Calculated properties

According to PBE+D3(BJ), BiSb3Se2Te4 (Cm) has a cell volume per atom of 30.9 Å³ per atom.
At the DFT-LDA level, TiO2-II (Pbcn) shows a cell volume per atom of 9.9 Å³ per atom. Experiment gives TiO2 (P42/mnm) a volume of 10.40 Å³/atom (diffraction).
At the MACE-MPA-0 (machine-learned potential) level, InGa2AlP2N2 (Pm) shows a cell volume per atom of 16.7 Å³ per atom.
According to PET-OMAD-S (machine-learned potential), Ti2SiO6 (C2) has a cell volume per atom of 17.6 Å³ per atom.
According to MACE-MPA-0 (machine-learned potential), AgCuGeSe3 (Cm) has a cell volume per atom of 24.3 Å³ per atom.
According to PET-OMat-S (machine-learned potential), C14 ZrMn2 (P6_3/mmc) has a cell volume per atom of 14.4 Å³ per atom.
According to r2SCAN meta-GGA, ε-Hf3N2 has a cell volume per atom of 13.9 Å³ per atom.
At the r2SCAN meta-GGA level, ordered AgMg0.5Zn1.5 (Cmcm) shows a cell volume per atom of 16.1 Å³ per atom.
At the SCAN level, Rb2Sn2O3 (R-3m) shows a cell volume per atom of 23.1 Å³ per atom. Experimentally, it has a volume of 23.07 Å³/atom (diffraction).
At the MACE-MPA-0 (machine-learned potential) level, PbCd4S5 (C2/m) shows a cell volume per atom of 22.0 Å³ per atom.
At the DFT (PBEsol) level, Co4Pt2Ni (C2/m) shows a cell volume per atom of 11.9 Å³ per atom.
At the r2SCAN meta-GGA level, Hf2TiCN2 (Imm2) shows a cell volume per atom of 11.3 Å³ per atom.